DFT-LDA run on ordered Sn0.5Ge0.5In2Se4 [R3m] finished: density of states within about 0.4 eV of the Fermi energy = 0.271 states/eV per atom
LC-ωPBE run on CdBiS2Cl [C2/m], Te substituting for Cl, 1 in 6 finished: computed widest band gap in the vicinity of the Fermi level = 5.689 eV, computed gap between the highest occupied and lowest unoccupied levels = 5.689 eV, total spin moment m_s of the cell = 1 Bohr magnetons, largest local spin magnetic moment μ_spin = 0.579 Bohr magnetons
SevenNet-0 (machine-learned potential) run on tsumgallite (HGaO2) finished: volume per atom = 8.5 Å³/atom [experiment: volume = 8.21 Å³/atom (303 K, diffraction)]
r2SCAN+D3(BJ) run on chromium sulfide (CrS2) [R3m], isolated sheet, 3 layers finished: directionally averaged hole effective mass (harmonic mean) = 1.817 m₀